* Nb4SeS3 [P-6m2]: DFT-PBEsol ρ 7.21 g/cm^3, energy relative to competing phases 64 meV/atom, density of states at the Fermi energy 0.53 per eV per atom
* tetragonal HfNbC2 (hafnium niobium carbide) [I41/amd]: DFT-HSE06 calculated band gap Eg 0.0 eV
* trigonal Zn5Te4Se [P3m1]: r2SCAN+rVV10 rigidity modulus 25 GPa, elastic modulus 65 GPa
* hexagonal BaHg5 intermetallic [P6/mmm], (21-31) surface plane: DFT-r2SCAN (remark: perhaps lowered by a distortion) E_surf 0.4 J/m^2
* Ca2Zr7O16 [R-3]: DFT-r2SCAN rigidity modulus 92 GPa, elastic modulus 237 GPa
* tetragonal Ba4HgAl6O14 (barium mercury aluminum oxide) [I-42m]: a fit to the RPA's screening (on r2SCAN's bands) inverse screening length 1.29 Å⁻¹
* rhombohedral Ba6Bi7O21 (barium bismuth oxide) [R-3]: DFT-r2SCAN ρ 7.73 g/cm^3, energy relative to competing phases 8 meV/atom, cohesive energy 4.44 eV atom⁻¹, density of states at the Fermi energy 0.11 per eV per atom
* rhombohedral CuBO2 [R-3m]: r2SCANh calculated band gap Eg 2.7 eV
* trigonal AgBiP2Se6 [P312]: G0W0 with spin-orbit coupling calculated band gap Eg 1.8 eV [experimental value: AgBiP2Se6 (R-3): band gap 1.44 eV (single crystal, optical transmission)]
* orthorhombic CuNi8F24 (copper nickel fluoride) [Pmmm]: DFT-r2SCAN cell volume per atom 11 Å³/atom
* orthorhombic KHgSbTe3 [Pmn21]: DFT-r2SCAN bulk elastic modulus 12 GPa
* orthorhombic La(NH2)I2 [Cmcm]: r2SCAN+D4 cell volume per atom 25 Å³/atom
* half-Heusler ZrRuTe(100) surface: r2SCAN+rVV10 E_surf 1.9 J/m^2
* SiO2 [C2/m]: DFT-HSE06 calculated band gap Eg 7.7 eV [experimental value: SiO2 (phase not stated): band gap 9.0 eV (300 K)]
* tetragonal AgBi4Cu3O4S4 [P-42m]: r2SCAN+rVV10 ρ 8.46 g/cm^3, energy relative to competing phases 17 meV/atom, cohesive energy 3.87 eV atom⁻¹
* Ag3Ge15O26 [Pm]: DFT-r2SCAN cell volume per atom 11 Å³/atom
* orthorhombic Sr6PbFe4O10Br4Cl2 [Pmm2]: r2SCAN+U largest atomic magnetic moment 3.77 μB, magnetization 0.00 T, ferromagnetic stabilization energy relative to the lowest competing magnetic order -292 meV per magnetic atom
* tetragonal MgTi4N5 (magnesium titanium nitride) [I4/m], spin-orbit: if heavy: linear response in r2SCAN electron-phonon coupling strength from r²SCAN with any correction for spin-orbit interaction 0.47
* orthorhombic InHf2SbO8 [Immm], temperature: 300: Boltzmann equation in PET-MAD, on a structure that the potential relaxed and DFT didn't coherence fraction κC/κL at 300 K (MLIP, BTE) 1.49 %, relative weight of the four-phonon channel in the scattering of phonons that carry heat, from MLIP-based Boltzmann transport at 300 K 5.2 %, phonon MFP at 50% of cumulative κL at 300 K from the Boltzmann transport equation with an MLIP 59.4 nm, 300 K lattice thermal conductivity (LTC) along a from the Peierls–Boltzmann equation using a machine-learned potential 17.84 W/mK, MLIP-based phonon thermal conductivity in the b direction at 300 K from Boltzmann transport theory 17.91 W/mK, c-axis lattice thermal conductivity at 300 K from the Boltzmann transport equation with a machine-learned potential 28.39 W/mK
* SiTe [Cmc21]: G0W0 from r2SCAN (with r2SCAN's spin-orbit coupling added) calculated Eg^dir (G0W0+SOC) 1.32 eV, calculated energy difference between the lowest direct and fundamental quasiparticle gaps (G₀W₀ including spin–orbit coupling) 0.19 eV
* tetragonal TiNbCu intermetallic [P4/nmm]: DFT-r2SCAN E_form -0.1 eV atom⁻¹
* monoclinic Na10Cu5Ti4SnO20 [C2/m]: r2SCAN+U rigidity modulus 67 GPa, elastic modulus 167 GPa
* hexagonal Pa3Ru2RhSn3 intermetallic [P-62m]: DFT-r2SCAN Fermi velocity 1.74 10⁵ m/s
* rhombohedral Dy2H4S [R-3m]: r2SCAN+rVV10 (remark: 4f levels left out) calculated smallest direct gap 1.66 eV
* chalcopyrite cadmium germanium phosphide: DFT-HSE06 calculated band gap Eg 1.7 eV [experimental value: band gap 1.8 eV (0 K)]
* zircon-type ScAsO4 [I41/amd]: DFT-HSE06 calculated band gap Eg 6.0 eV
* orthorhombic LiSi11B6 [Pmna]: DFT-r2SCAN calculated band gap Eg 0.2 eV
* monoclinic LiW2O4Br5 [Cc], no spin: r2SCAN+rVV10 calculated band gap Eg 0.5 eV
* Cd5Bi2 [R-3m]: r2SCAN+D4 cell volume per atom 25 Å³/atom
* hexagonal Ba3PbO (barium lead oxide) [P63/mmc], temperature: 300, bands: hse06: Boltzmann transport at a constant relaxation time (r2SCAN's bands fitted to HSE06's, with spin-orbit coupling) intrinsic (undoped) thermoelectric power at 300 K 64 uV/K
* monoclinic CuAu2NbTeSe3(201) surface [Cm]: DFT-r2SCAN (remark: may be polar) E_surf 0.5 J/m^2
* triclinic TlBiNiMnO6 [P-1]: r2SCAN+U cell volume per atom 11 Å³/atom